Within r²SCAN, Rb2Pd(IO3)6 (R-3, #148) is found to have a magnetization M of 0.0 μB/atom. Within r²SCAN, Pd8Sn2As (P4/mmm, #123) is found to have a mean atomic volume of 16 Å3/atom. Hf2S3 (C2/m, #12) was studied in r²SCAN, where its magnetization M equals 0.0 μB/atom. Within r²SCAN, WSi15C16 (Cm, #8) is found to have a modulus of elasticity in shear of 176 GPa and an elastic modulus (E) of 418 GPa. NaAg7(P2O7)4 (C2, #5) was studied in r²SCAN, where its mean atomic volume equals 13 Å3/atom. Within r²SCAN, TaCo4Be3 (P4/mmm, #123) is found to have a calculated bandgap of 0.0 eV. Within r²SCAN, L12 PdCu3 is found to have a magnetization M of 0.0 μB/atom. Ag5InSn (C2/c, #15) was studied in r²SCAN, where its magnetization M equals 0.0 μB/atom. BaNi2Cu3 (P6/mmm, #191) (face: (1 0 0)) was studied in RPBE (remark: on (10−10)), where its DFT-RPBE potential of zero charge (pzc) equals -2.42 V and its double-layer capacitance (RPBE) equals 19.3 μF/cm². The (111) surface of NiAlGe (F-43m, #216) (no spin) was studied in r²SCAN+rVV10, where its surface energy equals 1.6 J/m^2. Sr4Hf3TiO12 (P-1, #2) (start: r²SCAN) was studied in GW (G0W0@r²SCAN), where its calculated bandgap equals 4.8 eV. Within DD-r²SCANH with spin-orbit coupling, Mg3Te2Se (Cmc21, #36) is found to have an Eg^dir − Eg (DD-r2SCANH) of 0.00 eV. Within r²SCAN, the (312) surface of TiRh4Be3 (P4/mmm, #123) is found to have a surface energy of 2.7 J/m^2. A vacancy on the O sublattice in MgZn7O8 (Cm, #8) was studied in r²SCAN, against HSE06's band edges, where its position of the defect's donor level below E_CBM equals 1.20 eV and its deepest defect level measured from the nearest band edge equals 1.20 eV. MgCoGe (P4/nmm, #129) was studied in r²SCAN, where its bulk elastic modulus equals 90 GPa. Within r²SCAN, SrGaSbO5 (P-1) (no spin) is found to have a mean atomic volume of 13 Å3/atom. MgNi6Ga6 (Immm, #71) was studied in r²SCAN (remark: the magnetic order is undecided), where its maximum atomic magnetic moment μ_max equals 0.12 μ_B, its magnetic polarization J equals 0.04 T, its magnitude of the spin polarization at the Fermi level equals 20 % and its ferromagnetic stabilization energy relative to the lowest competing magnetic order equals 1 meV per magnetic atom. Within r²SCAN, Ag16Cu8MoP7Se32 (P1, #1) is found to have a modulus of elasticity in shear of 14 GPa and an elastic modulus (E) of 38 GPa. strontianite (SrCO3) (Pnma, #62) was studied in HSE06, where its calculated smallest direct band-gap energy Eg,dir equals 6.47 eV. Within r²SCAN+rVV10, Dy4Te3S4 (C2/m, #12) is found to have a crystal density of 6.43 g/cm^3 and an energy relative to the most stable decomposition products of -3 meV atom⁻¹. Li at the Bi position in Bi24V2O41 (P222, #16) was studied in the study of a defect (r²SCAN, along one configuration coordinate), where its full width at half-maximum (FWHM) of the defect-related PL band at 300 K equals 0.55 eV and its Huang-Rhys factor of the defect equals 16.1. The (103) surface of CuZn2AlSe4 (I-4) was studied in r²SCAN+rVV10, where its surface energy equals 0.7 J/m^2. Within HSE06, Ti9SnO20 (C2/m, #12) is found to have a heat of formation of -3.0 eV per atom. The (001) surface of Tb2MgIr2 (C2/c) was studied in r²SCAN, where its work function φ equals 3.1 eV. In the lab, BeTe (zinc blende (B3), F-43m) shows a bulk modulus of 66.8 GPa (powder, 300 K). BeTe (P4/nmm, #129) was studied in r²SCAN+rVV10, where its bulk elastic modulus equals 24 GPa. Within r²SCAN, the (110) surface of V2C (Pbcn) is found to have a surface energy of 3.3 J/m^2. Ca8Mn8HfSi7O32 (Cm, #8) was studied in HSE06, where its mean atomic volume equals 13 Å3/atom. Within G0W0@r²SCAN (with r²SCAN's spin-orbit coupling added), chalcopyrite ZnSiP2 (I-42d) is found to have a calculated Eg,dir − Eg (G0W0+SOC) of 0.00 eV. Sc5Mo2 (I4/mmm, #139) was studied in PBEsol, where its magnetization M equals 0.0 μB/atom. perovskite LuCrO3 was studied in r²SCAN+U, where its OER overpotential equals 0.58 V, its Gibbs free energy change for converting adsorbed OH to adsorbed O equals 1.66 eV, its Gibbs free energy of OH adsorption equals 0.05 eV and its abs(ΔG_O* − ΔG_OH* − 1.6 eV) equals 0.06 eV. Within r²SCAN, HoVO4 (I41/amd, #141) is found to have a heat of formation of -3.3 eV per atom. The (010) surface of AgGa (Pmmn) was studied in RPBE (remark: relaxed again to a volume 10% larger than its try's), where its RPBE adsorption energy of H equals 0.61 eV, its RPBE Ead(OH) equals 0.29 eV and its RPBE-calculated ΔE_ads(H) − ΔE_ads(OH) equals 0.32 eV.